DFT results

Al2CS in R-3m by RPBE → density of states at the Fermi level 0.030 states/eV per atom
CdZnO2 in Pmc21, Pm chemical order, 67% hetero-pairs by PET-MAD-S 1.6+D3(BJ) (machine-learned potential) → energy relative to the P3m1 order -45.13 meV/atom
Chevrel phase Mo6FeSe8 in R-3 by MACE-MPA-0 (machine-learned potential) → energy of formation -0.40 eV per atom
SnGeSSe3 in P3m1, -1% uniaxial strain along [1-100] by revPBE+D3(BJ) (remark: doubtful: it relaxed to a cell whose proportions differ from the given one's by over 8%) → volume 22.5 Å³ per atom
WMoS4 in P-6m2, at a pressure of 3 GPa by PBE+D3(BJ) → volume 16.5 Å³ per atom
zinc-blende GaAs in F-43m by SevenNet-l3i5 (machine-learned potential) → volume 23.8 Å³ per atom [observed: volume 22.59 Å³/atom (diffraction)]
CuZnAlAs2 in Pmmm by LDA → volume 18.5 Å³ per atom
trirutile CoSb2O6 by PBE+U → lattice constant a 4.726 Å, lattice constant c 9.424 Å [observed: a = 4.64, c = 9.25 Å (trirutile)]
HfSn2N4 in Pm by r2SCAN (remark: doubtful) → hole mass (harmonic mean over directions) 1.439 m_e
AlBNSb in R3m by PBEsol → volume 14.4 Å³ per atom
Mn3S4 in Fd-3m by PBE (remark: not the ground state) → net moment 1.72 μB per atom
In3GaTeSe3 in Pm, (001) in-plane biaxial strain of -1.5% by PBEsol+D3 → calculated smallest direct gap 0.527 eV